Computed values

hybrid DFT (HSE06) predicts that Ti₂NiH₂ in I4/mmm, #139 (remark: doubtful: it relaxed to a cell whose proportions differ from the given one's by over 8%) has a volume of 9.6 Å³/atom. optB88-vdW gives LaIrP in I4₁md, #109 a density of states within about 0.2 eV of the Fermi level of 0.615 states/eV per atom. PET-OMAD-S+D3(BJ) (machine-learned potential) predicts that CdHgZn₂Te₄ in P3m1, #156 (remark: without LO-TO splitting) has a highest zone-center phonon frequency of 196 cm-1. MACE-MPA-0+D3(BJ) (machine-learned potential) gives BiSbOS₂ in P4/nmm, #129 (remark: without LO-TO splitting) a highest zone-center phonon frequency of 511 cm-1. DFT (PBEsol) predicts that NaLiIn₂Se₄ in I4̄, #82 has a hole mass (harmonic mean over directions) of 0.494 m_e, a shear modulus (Hill average) of 9.24 GPa, a Young's modulus (Hill average) of 25.20 GPa, an elastic constant C11 of 41.33 GPa and an elastic constant C12 of 24.31 GPa. DFT (PBEsol) gives CsKScBiS₄ in P2/m, #10 a static dielectric constant of 20.0. hybrid DFT (HSE06) predicts that TiMoNiAl in F4̄3m, #216 (remark: without LO-TO splitting) has a highest zone-center phonon frequency of 322 cm-1. OFR2 predicts that NbAu5 in P2/m has a volume of 17.3 Å³/atom. GW (G₀W₀@PBE) gives SrMg₂Ti₂O₇ in Imm2, #44 (at 12 GPa) a calculated smallest direct gap of 4.457 eV. PBEsol+DMFT predicts that Sr₂ScRuO₆ in Fm3̄m, #225 (remark: not the ground state) has a largest lasting moment of a d shell in the paramagnet of 2.317 μB and a largest instantaneous moment of a d shell of 2.635 μB. MS-B86bl gives ZrTa₂N in P4/nmm, #129 a density of states within about 0.2 eV of the Fermi level of 0.630 states/eV per atom. MACE-MPA-0 (machine-learned potential) gives Hf₃CO₂ in Immm, #71 a volume of 12.3 Å³/atom. PET-OMat-S (machine-learned potential) gives NdOs₂Al₂B in P4/mmm, #123 (remark: without LO-TO splitting) a highest zone-center phonon frequency of 619 cm-1. DFT (PBEsol) gives LiCaRuGa₃ in R3m, #160 (-1.5% (0001) biaxial strain) a density of states within about 0.2 eV of the Fermi level of 0.601 states/eV per atom and a mean in-plane stress, positive in tension of -2.327 GPa. DD-r2SCANH predicts that Sr₂Ca₄TeSe₅ in C2, #5 (shear strain of +2.25% between the [100] and [010] directions) has a calculated band gap of 3.46 eV. DFT (LDA) predicts that GaAlB₂N₄ in Amm2, #38 (-0.75% (001) biaxial strain) has a calculated band gap of 3.01 eV. DFT (r2SCAN) predicts that In₂MnMgF₆ in Fm3̄m, #225 has a density of 4.915 g/cm³, a mean distance to the nearest neighbour of 2.210 Å, a lattice constant a of 8.298 Å and a mean distance from the Mg site to its 6 nearest neighbours of 2.013 Å. MS-B86bl gives ZrTiB₄ in Immm, #71 a calculated band gap of 0.00 eV. SevenNet-0 (machine-learned potential) predicts that MnNi₃Ga₂ in P3̄m1, #164 ((0001) plane strained biaxially by +1.5%, remaining dimensions unchanged) has an energy relative to the unstrained cell of 5.726 meV/atom and a mean in-plane stress, positive in tension of 4.781 GPa. HSE06+D3(BJ) predicts that Bi₂Se₂Te in Cm, #8 has a volume of 28.8 Å³/atom. In the lab, Bi2Se2Te (R-3m) shows a volume of 29.43 Å³/atom (diffraction). HSE03 gives HfZr₃V₄Sn₄ in Amm2, #38 (remark: doubtful: the cells may differ in a second way, such as a distortion that only some of them made, so their differences needn't come from the stated change) a volume of 19.3 Å³/atom. MS2 gives SrAu₂Al₃ in P6/mmm, #191 (remark: doubtful: it includes the strain energy of another functional's geometry) a formation energy of -0.55 eV/atom. vdW-DF3-opt1 gives zirconium monotelluride in P4/nmm, #129 a volume of 24.5 Å³/atom. As measured, ZrTe (P-6m2) has a volume of 23.63 Å³/atom (diffraction). SevenNet-0+D3(BJ) (machine-learned potential) predicts that ThCdNAs in R3̄m, #166 (under uniaxial strain of -0.75% in the [112̄0] direction) has an energy relative to the unstrained cell of 0.282 meV/atom and a uniaxial stress, positive in tension of -0.601 GPa. WC predicts that VRh in P2/m, #10 has a density of states within about 0.2 eV of the Fermi level of 0.750 states/eV per atom. DFT (r2SCAN) gives Lu₄SiGe₃O₁₄ in R3̄m, #166 a lattice constant a of 6.888 Å, a lattice constant c of 16.86 Å, a density of 8.411 g/cm³, a mean distance to the nearest neighbour of 1.925 Å and a mean distance from Lu to its 2 nearest neighbours of 2.109 Å. SG4 gives BaSrTe₂ in R3̄m, #166 (under uniaxial strain of -1.5% in the [112̄0] direction) (remark: without LO-TO splitting) a highest zone-center phonon frequency of 136 cm-1. DFT (r2SCAN) gives GaAlSb₂ in Pmm2, #25 (remark: doubtful) a static dielectric constant of 13.7. SevenNet-l3i5 (machine-learned potential) gives ZrMo₂SiC₄ in P3m1, #156 (remark: doubtful: it relaxed to a cell whose proportions differ from the given one's by over 8%; without LO-TO splitting) a highest zone-center phonon frequency of 888 cm-1. DFT (PBEsol) predicts that V₆Mo₃MnCr₂ in Cmmm, #65 (under uniaxial strain of +2.4% in the [010] direction) has a volume of 13.0 Å³/atom. DFT (r2SCAN) predicts that Ba₃Ca in P4/mmm, #123 (remark: doubtful) has a mean Fermi velocity of 1.968 10⁵ m/s, a Drude plasma energy (mean over directions) of 1.900 eV, a Drude plasma energy (in the basal plane) of 1.901 eV and a resistivity times mean free path, ρλ (mean over directions) of 33.33 10⁻¹⁶ Ω m². hybrid DFT (HSE06) gives InGa₄Al₃As₈ in R3m, #160 a calculated band gap of 1.19 eV.